Simulation summary

When Dy2O2(SO4) [C2/c, no. 15] is calculated with DFT-r2SCAN, the ε∞ is 3.54, the vibrational part of the static dielectric constant is 9.29, the RI is 1.88, the birefringence Δn is 0.082, the R (below Eg) is 0.093 and the electronic polarisability is 11.5 Å³ per formula unit.

When BaTe2 [I4/mcm, no. 140] is calculated with DFT-r2SCAN, the Frohlich parameter (hole) is 0.95 and the Fröhlich α for electrons is 1.0.

When Be4TeO7 [F-43m, no. 216] (at 300 K) is calculated with DFT-r2SCAN, the frequency below which phonons contribute 50% of κL in 100 nm grains is 177 cm-1 and the frequency below which phonons contribute 90% of κL in 100 nm grains is 471 cm-1.

When BaAgRhF6 [P312, no. 149] is calculated with DFT-r2SCAN, the refractive index n⊥ for polarisation normal to c is 1.617 and the refractive index nc (E ∥ c) is 1.545.

We ran DFT-r2SCAN on Ga4As3P [P-43m] and found that its average Ga vibrational frequency ωav is 177 cm-1, its average As vibrational frequency ωav is 191 cm-1 and its average P vibrational frequency ωav is 306 cm-1.

We ran DFT-r2SCAN on cristobalite-type BPO4 [I-4] and found that its phonon frequency ω of the mode with the highest Raman intensity is 483 cm-1, its area % of the strongest Raman peak is 59, its Raman efficiency (strongest line) is 64 ×10⁻⁹ per cm per sr, its total Raman scattering efficiency is 110 ×10⁻⁹ per cm per sr and its isotropic average of the electronic dielectric tensor is 2.53. As measured, it has an electronic permittivity of 2.7 (tetragonal I-4, single crystal, in the basal plane, 300 K, FTIR reflectivity).

We ran r2SCAN+rVV10 on beta-GeS2 (remark: without LO-TO splitting) and found that its highest phonon wavenumber at q = 0 (without LO–TO splitting) is 455 cm-1.

When half-Heusler LiZnSb is calculated with DFT-r2SCAN, the Frohlich coupling strength for holes is 0.303, the hole polaron stabilization energy is 8.6 meV, the polaron mass for holes is 0.29 mₑ and the averaged LO-phonon energy ELO is 28 meV.

When n-type carriers in BaBi2O6 [Fddd, no. 70] is calculated with r2SCAN + SOC, the maximum PF/τ at 300 K is 2.7 ×10¹⁰ W/(m K² s), the maximum PF/τ at 600 K is 7.3 ×10¹⁰ W/(m K² s) and the maximum PF/τ at 900 K is 13 ×10¹⁰ W/(m K² s).

When ZnTeO4 [Pnc2, no. 30] is calculated with DFT-r2SCAN (remark: signs depend on the cell's orientation), the r51^el is -1.22 pm/V, the r42^el is -1.19 pm/V, the r13^el is -1.30 pm/V, the r23^el is -1.20 pm/V and the r33^el is 0.05 pm/V.

We ran DFT-r2SCAN on Cu2CdSiTe2S2 [C2, no. 5] and found that its heat of formation is -0.4 eV per atom.

We ran DFT-r2SCAN on LaCu2Ge2 [I4/mmm, no. 139] and found that its phonon energy at which the cumulative resistivity at 77 K reaches 50% of its total is 9.7 meV.

We ran DFT-r2SCAN on Ca2N2F [C2/c, no. 15] and found that its average Ca vibrational frequency ωav is 221 cm-1, its average N vibrational frequency ωav is 497 cm-1 and its average F vibrational frequency ωav is 228 cm-1.

We ran DFT-r2SCAN on NiAs-type BaO and found that its Froehlich coupling parameter of the electron polaron is 2.44, its binding energy of the electron polaron is 127 meV, its effective mass of the electron polaron is 0.95 mₑ and its averaged LO-phonon energy ELO is 50 meV.

When Ti5Si3 [P6_3/mcm, no. 193] (at 600 K) is calculated with DFT-r2SCAN (remark: metallic, and in good metals electrons carry most of the heat; by r2SCAN, their part is 16 W/(m K) at 300 K; the lattice part leaves out scattering by electrons, so may be too high), the lattice component of thermal conductivity (κl) is 7.6 W m⁻¹ K⁻¹, the phonon thermal conductivity of the isotopically pure crystal is 7.8 W m⁻¹ K⁻¹, the lattice thermal conductivity at a grain size of 100 nm is 5.7 W m⁻¹ K⁻¹, the phonon thermal diffusivity Dph is 2.9 mm²/s, the ρc_v is 2.60 MJ/(m³ K) and the anharmonic phonon linewidth as a percentage of phonon frequency (weighted by heat capacity) is 1.1.

We ran DFT-r2SCAN on Ag2SO3 [P2_1/c, no. 14] and found that its ω_max is 1030 cm-1, its highest zone-centre LO frequency is 1030 cm-1, its first moment of the normalized phonon density of states is 334 cm-1, its Debye characteristic temperature from the first moment of the phonon spectrum is 641 K, its maximum phonon gap width Δω_max is 257 cm-1 and its zero-point energy is 62.1 meV atom⁻¹.

We ran r2SCAN + SOC on Sr6Te3SeS2 [C2/m, no. 12] and found that its Seebeck coefficient S of the undoped material at 900 K is -440 μV K⁻¹.

We ran DFT-r2SCAN on BiGa2OF7 [Imm2, no. 44] and found that its phonon frequency ω of the mode with the highest Raman intensity is 354 cm-1, its area % of the strongest Raman peak is 27, its Raman efficiency (strongest line) is 41 ×10⁻⁹ per cm per sr, its total Raman scattering efficiency is 150 ×10⁻⁹ per cm per sr and its isotropic average of the electronic dielectric tensor is 2.60.

We ran r2SCAN+U on BaFe(BO3)2 [P-1] and found that its ω_max is 1348 cm-1, its highest zone-centre LO frequency is 1348 cm-1, its first moment of the normalized phonon density of states is 483 cm-1, its Debye characteristic temperature from the first moment of the phonon spectrum is 927 K, its maximum phonon gap width Δω_max is 174 cm-1 and its zero-point energy is 89.8 meV atom⁻¹.

When AlSnO3 [P-31m] (at 300 K) is calculated with DFT-r2SCAN, the lattice thermal conductivity along the a axis is 25 W m⁻¹ K⁻¹, the lattice thermal conductivity along the b axis is 25 W m⁻¹ K⁻¹ and the lattice thermal conductivity along the c axis is 15 W m⁻¹ K⁻¹.

We ran r2SCAN and r2SCAN+rVV10 on GaSiPS [P3m1, no. 156] and found that its largest linear electro-optic coefficient is 0.84 pm/V, its largest product of the cubed refractive index and the Pockels coefficient is 15.7 pm/V and its max. EO figure of merit n³r/εr (εr parallel to the field) is 1.87 pm/V.

We ran DFT-r2SCAN on CuGaTeS [I212121] (at 300 K) and found that its frequency below which phonons contribute 50% of κL in 100 nm grains is 45 cm-1 and its frequency below which phonons contribute 90% of κL in 100 nm grains is 80 cm-1.

We ran DFT-r2SCAN on La3SbN2 [Pmmn, no. 59] and found that its first moment of the normalized phonon density of states is 192 cm-1, its Debye characteristic temperature from the first moment of the phonon spectrum is 368 K, its maximum phonon gap width Δω_max is 57 cm-1, its zero-point energy is 35.7 meV atom⁻¹ and its cv at 298 K is 0.240 kJ/(kg K).

We ran DFT-r2SCAN on Ca2InN [Cmcm, no. 63] and found that its heat of formation is -0.8 eV per atom.

We ran DFT-r2SCAN on NaLi3Si6 [Pnma] (remark: may be too low, without LO-TO splitting) and found that its ω_max is 457 cm-1.

When BaSb2O6 [P-31m, no. 162] is calculated with DFT-r2SCAN, the Fröhlich polaron binding energy Ep (hole) is 317 meV and the electron Fröhlich polaron binding energy is 115 meV.

When n-type carriers in Sr4Hf3O10 [I4/mmm, no. 139] is calculated with HSE06 + SOC, the maximum PF/τ at 300 K is 4.5 ×10¹⁰ W/(m K² s), the maximum PF/τ at 600 K is 15 ×10¹⁰ W/(m K² s) and the maximum PF/τ at 900 K is 32 ×10¹⁰ W/(m K² s).

When NaCaLaH6 [P3, no. 143] is calculated with DFT-r2SCAN, the r.m.s. amplitude of thermal vibration of H along the c-axis at T = 298 K is 0.161 Å and the rms thermal displacement of H atoms normal to the c axis at 298 K is 0.167 Å.

We ran r2SCAN + SOC on holes in ZrTi2O6 [Cm] and found that its 600 K Seebeck coefficient when doped to 1e+18 carriers per cubic centimeter is 846 μV K⁻¹, its 600 K Seebeck coefficient when doped to 1e+19 carriers per cubic centimeter is 648 μV K⁻¹, its 600 K Seebeck coefficient when doped to 1e+20 carriers per cubic centimeter is 450 μV K⁻¹ and its 600 K Seebeck coefficient when doped to 1e+21 carriers per cubic centimeter is 252 μV K⁻¹.

We ran DFT-r2SCAN on inverse spinel Zn2SnO4 [P4_122, no. 91] and found that its highest polar longitudinal optical phonon frequency is 657 cm-1.

We ran r2SCAN+rVV10 and r2SCAN on Zn(NH3)CO3 [Pna21] and found that its elastic constant C11 is 38.7 GPa, its elastic constant C12 is 18.5 GPa, its elastic constant C13 is 14.4 GPa, its elastic constant C22 is 61.1 GPa, its elastic constant C23 is 29.0 GPa and its elastic constant C33 is 27.2 GPa.

When Rb5SiO4(OH) [C2/m, no. 12] is calculated with DFT-HSE06, the ε∞ is 2.52, the RI is 1.59, the birefringence Δn is 0.008, the R (below Eg) is 0.051 and the electronic polarisability is 18.3 Å³ per formula unit.